[SCAN] CaBi2 in Cmcm, #63: longitudinal sound velocity = 2.91 km s⁻¹, transverse sound velocity vt = 1.58 km s⁻¹, θD = 167 K; vs measured: Debye temperature 157 K (orthorhombic ZrSi2 type, single crystal, calorimetric, low-temperature specific heat in 500 Oe)
[optB86b-vdW] CoPS3 (cobalt phosphorus trisulfide) in C2/m, #12: longitudinal sound velocity = 4.30 km s⁻¹, transverse sound velocity vt = 2.22 km s⁻¹, θD = 246 K
[PBE+D3] IrSb3 in Im-3: longitudinal sound velocity = 4.55 km s⁻¹, transverse sound velocity vt = 2.61 km s⁻¹, θD = 294 K; vs measured: longitudinal speed of sound 4675 m/s (skutterudite, 298 K, ultrasonic), transverse speed of sound 2717 m/s, or 2.717 km/s (skutterudite, 298 K, ultrasonic), Debye temperature 303 K (skutterudite)
[r2SCAN+rVV10] chalcopyrite copper gallium diselenide: longitudinal sound velocity = 4.54 km s⁻¹, transverse sound velocity vt = 2.39 km s⁻¹, θD = 283 K; vs measured: Debye temperature 275 K (chalcopyrite)
[LDA] half-Heusler titanium cobalt antimonide: longitudinal sound velocity = 5.97 km s⁻¹, transverse sound velocity vt = 3.28 km s⁻¹, θD = 432 K; vs measured: longitudinal speed of sound 5.691 km/s (half-Heusler, ceramic), transverse speed of sound 3.23 km/s (half-Heusler, ceramic), Debye temperature 417 K (half-Heusler, from elastic constants, sound velocity measurement)
[LAK] stage-1 rubidium graphite: longitudinal sound velocity = 9.05 km s⁻¹, transverse sound velocity vt = 5.49 km s⁻¹, θD = 356 K; vs measured: Debye temperature 361.9 K (calorimetric, low-temperature calorimetry)
[r2SCAN+rVV10] C16 Zr2Ni in I4/mcm, #140: longitudinal sound velocity = 4.52 km s⁻¹, transverse sound velocity vt = 1.59 km s⁻¹, θD = 196 K; vs measured: longitudinal speed of sound 4.3 km/s (tetragonal CuAl2-type, 300 K, ultrasonic sound velocity), transverse speed of sound 1.801 km/s (tetragonal CuAl2-type, 300 K, ultrasonic sound velocity), Debye temperature 228 K (polycrystal, 295 K, from elastic constants, from measured room-temperature speeds of sound)
[PBEsol] fcc rhodium: longitudinal sound velocity = 6.46 km s⁻¹, transverse sound velocity vt = 3.70 km s⁻¹, θD = 512 K; vs measured: longitudinal speed of sound 6.19 km/s, transverse speed of sound 3.64 km/s, Debye temperature 480 K (0 K)
[OFR2] Nb in Im-3m: longitudinal sound velocity = 5.02 km s⁻¹, transverse sound velocity vt = 1.82 km s⁻¹, θD = 231 K; vs measured: longitudinal speed of sound 5100 m/s (bcc, 293 K), transverse speed of sound 2090 m/s, Debye temperature 276 K (calorimetric, low-temperature limit)
[vdW-DF-cx] cadmium chromium selenide spinel: longitudinal sound velocity = 4.28 km s⁻¹, transverse sound velocity vt = 2.03 km s⁻¹, θD = 241 K; vs measured: Debye temperature 360 K (spinel, 90 K)
[AM05] BiCuOSe (bismuth copper oxyselenide) in P4/nmm, #129: longitudinal sound velocity = 3.80 km s⁻¹, transverse sound velocity vt = 1.96 km s⁻¹, θD = 252 K; vs measured: longitudinal speed of sound 3.29 km/s (polycrystal, 295 K, ultrasonic pulse-echo), transverse speed of sound 1.9 km/s (polycrystal, 295 K, ultrasonic pulse-echo), Debye temperature 243 K (polycrystal, from elastic constants, from ultrasonic speeds of sound)
[vdW-DF2] orthorhombic zinc monoantimonide: longitudinal sound velocity = 2.96 km s⁻¹, transverse sound velocity vt = 1.52 km s⁻¹, θD = 160 K; vs measured: longitudinal speed of sound 3.912 km/s (300 K, Hill average of the ultrasonic elastic constants of Balazyuk et al.), transverse speed of sound 2.206 km/s (polycrystal, 295 K, ultrasonic pulse-echo), Debye temperature 248 K (orthorhombic ZnSb, single crystal, calorimetric, heat capacity)
[BLYP] YAB (YAl3(BO3)4) in R32: longitudinal sound velocity = 9.02 km s⁻¹, transverse sound velocity vt = 4.85 km s⁻¹, θD = 755 K; vs measured: Debye temperature 820 K (calorimetric, approximate value, from 1.5-25 K data, specific heat)
[r2SCAN+D4] zinc-blende silicon carbide: longitudinal sound velocity = 12.4 km s⁻¹, transverse sound velocity vt = 7.94 km s⁻¹, θD = 1184 K; vs measured: longitudinal speed of sound 11.2 km/s (cubic), Debye temperature 1200 K (3C); SiC (phase not stated): transverse speed of sound 7.2 km/s (ceramic, armour-grade tile, density 3.155 g/cm3, ultrasonic)
[revPBE] corundum-type Ti2O3 in R-3c: longitudinal sound velocity = 8.39 km s⁻¹, transverse sound velocity vt = 4.37 km s⁻¹, θD = 660 K; vs measured: longitudinal speed of sound 8.523 km/s (α-Al2O3 type, 300 K, Hill average of single-crystal constants, ultrasonic pulse), transverse speed of sound 4.543 km/s (α-Al2O3 type, 296 K, Hill average of single-crystal constants, ultrasonic pulse), Debye temperature 674 K (corundum, calorimetric)
[LAK] DyCuGe in P63mc, #186: longitudinal sound velocity = 4.34 km s⁻¹, transverse sound velocity vt = 2.54 km s⁻¹, θD = 307 K
[revPBE+D3] zinc-blende InSb in F-43m: longitudinal sound velocity = 3.49 km s⁻¹, transverse sound velocity vt = 1.87 km s⁻¹, θD = 188 K; vs measured: longitudinal speed of sound 3.59 km/s (293 K), transverse speed of sound 1.91 km/s (293 K), Debye temperature 200 K (zincblende, from elastic constants)
[BEEF-vdW] zinc-blende indium arsenide in F-43m, #216: longitudinal sound velocity = 3.85 km s⁻¹, transverse sound velocity vt = 2.16 km s⁻¹, θD = 228 K; vs measured: longitudinal speed of sound 4.28 km/s, transverse speed of sound 2.35 km/s, Debye temperature 251 K (zincblende, calorimetric, low-temperature limit)
[revTPSS] rock-salt AgCl in Fm-3m: longitudinal sound velocity = 3.18 km s⁻¹, transverse sound velocity vt = 1.00 km s⁻¹, θD = 111 K; vs measured: longitudinal speed of sound 3.114 km/s (rock salt, 295 K, Hill average of single-crystal elastic constants, ultrasonic pulse), transverse speed of sound 1.206 km/s (rock salt, 300 K, Hill average of single-crystal constants, ultrasonic pulse), Debye temperature 161 K (single crystal, from elastic constants)
[r2SCAN] yttrium gallium garnet (Y3Ga5O12): longitudinal sound velocity = 7.13 km s⁻¹, transverse sound velocity vt = 3.93 km s⁻¹, θD = 575 K; vs measured: Debye temperature 584.5 K (garnet)
[rVV10] fluorite-type AuIn2: longitudinal sound velocity = 2.76 km s⁻¹, transverse sound velocity vt = 1.28 km s⁻¹, θD = 145 K; vs measured: Debye temperature 187 K
[vdW-DF2] C40 vanadium disilicide in P6422, #181: longitudinal sound velocity = 8.38 km s⁻¹, transverse sound velocity vt = 5.37 km s⁻¹, θD = 738 K; vs measured: longitudinal speed of sound 8.757 km/s (ultrasonic), transverse speed of sound 5.54 km/s (by ultrasonic measurement), Debye temperature 660 K (calorimetric, low-temperature specific heat)
[revPBE] rock-salt rubidium bromide in Fm-3m, #225: longitudinal sound velocity = 2.36 km s⁻¹, transverse sound velocity vt = 1.36 km s⁻¹, θD = 123 K; vs measured: longitudinal speed of sound 2.58 km/s (298 K), transverse speed of sound 1.387 km/s (rock salt, single crystal, 295 K, Hill average of single-crystal constants, ultrasonic pulse), Debye temperature 130 K (measured at about half the Debye temperature)
[PBEsol] alpha-CsCl in Pm-3m: longitudinal sound velocity = 2.82 km s⁻¹, transverse sound velocity vt = 1.61 km s⁻¹, θD = 165 K; vs measured: longitudinal speed of sound 2.839 km/s (CsCl structure, polycrystal, derived from elastic constants and density, VRH average), transverse speed of sound 1.594 km/s (CsCl type, 286 K, Hill average from single-crystal constants, ultrasonic pulse), Debye temperature 161.3 K (CsCl type, 286 K, from elastic constants, Hill average from single-crystal constants)
[rev-vdW-DF2] LuCoC2 in Amm2: longitudinal sound velocity = 5.82 km s⁻¹, transverse sound velocity vt = 3.31 km s⁻¹, θD = 483 K; vs measured: Debye temperature 444 K (orthorhombic CeNiC2-type, calorimetric, low temperature specific heat)
[PBE+D3] kagome Fe3Sn2 in R-3m: longitudinal sound velocity = 4.83 km s⁻¹, transverse sound velocity vt = 2.74 km s⁻¹, θD = 361 K
[rVV10] PtHg in P4/mmm, #123: longitudinal sound velocity = 3.17 km s⁻¹, transverse sound velocity vt = 1.31 km s⁻¹, θD = 165 K; vs measured: PtHg (tetragonally distorted cubic, P4/mmm): Debye temperature 206 K (from recoil-free fraction, two-phase PtHg + Hg2Pt sample, 199Hg Mössbauer spectroscopy)
[MS2] Nb2AlC MAX phase in P63/mmc, #194: longitudinal sound velocity = 7.35 km s⁻¹, transverse sound velocity vt = 4.36 km s⁻¹, θD = 588 K; vs measured: longitudinal speed of sound 7165 m/s (211 MAX phase), transverse speed of sound 4.31 km/s (by ultrasonic pulse echo, on a polycrystal), Debye temperature 577 K (211 MAX phase, from elastic constants)
[vdW-DF-cx] wurtzite indium nitride: longitudinal sound velocity = 5.42 km s⁻¹, transverse sound velocity vt = 2.75 km s⁻¹, θD = 366 K; vs measured: Debye temperature 660 K (298 K)
[MS2] LuNiSi3 in Cmmm: longitudinal sound velocity = 6.15 km s⁻¹, transverse sound velocity vt = 3.64 km s⁻¹, θD = 480 K
[r2SCAN] monoclinic bismuth oxide: longitudinal sound velocity = 3.22 km s⁻¹, transverse sound velocity vt = 1.82 km s⁻¹
[AM05] perovskite samarium chromite: longitudinal sound velocity = 6.50 km s⁻¹, transverse sound velocity vt = 3.50 km s⁻¹, θD = 521 K